{"compound": "SnCdBr2I2", "space_group": "C2/m", "method": "rVV10", "remark": "doubtful: it relaxed to a cell whose proportions differ from the given one's by over 8%", "volume per atom [Å^3/atom]": 35.6}
{"compound": "orthorhombic Fe2BiSbO8", "space_group": "Immm", "method": "DFT-PBEsol", "remark": "not the ground state; doubtful", "volume per atom [Å^3/atom]": 11.2}
{"compound": "rhombohedral LiAlO2", "space_group": "R3m", "method": "DFT (LDA)", "volume per atom [Å^3/atom]": 9.9, "expt.": "LiAlO2 (P41212): volume = 10.52 Å³/atom (diffraction)"}
{"compound": "Li2HgBr4", "space_group": "I-4", "method": "DFT-r2SCAN", "volume per atom [Å^3/atom]": 29.2}
{"compound": "orthorhombic BaMgAuGa2", "space_group": "Imm2", "method": "PET-MAD-S 1.6 (machine-learned potential)", "volume per atom [Å^3/atom]": 23.6}
{"compound": "HfZrAl", "space_group": "P63/mmc", "method": "DFT-PBEsol", "volume per atom [Å^3/atom]": 19.6}
{"compound": "monoclinic Ba3ZnHgP4", "space_group": "Cm", "method": "PET-OMAD-S (machine-learned potential)", "volume per atom [Å^3/atom]": 25.9}
{"compound": "monoclinic Li2CdSiTe2Se2", "space_group": "C2", "method": "PET-OMAD-S (machine-learned potential)", "volume per atom [Å^3/atom]": 26.3}
{"compound": "rhombohedral In3AlP4", "space_group": "R-3m", "method": "r2SCAN+D4", "volume per atom [Å^3/atom]": 19.3}
{"compound": "La3Au2As4", "space_group": "C2/m", "method": "MACE-MPA-0 (machine-learned potential)", "volume per atom [Å^3/atom]": 25.2}
{"compound": "SrPdSi", "space_group": "P213", "method": "DFT-r2SCAN", "volume per atom [Å^3/atom]": 23.2}
{"compound": "PdTl2Br2Cl4", "space_group": "I4/mmm", "method": "DFT-HSE06", "volume per atom [Å^3/atom]": 28.9}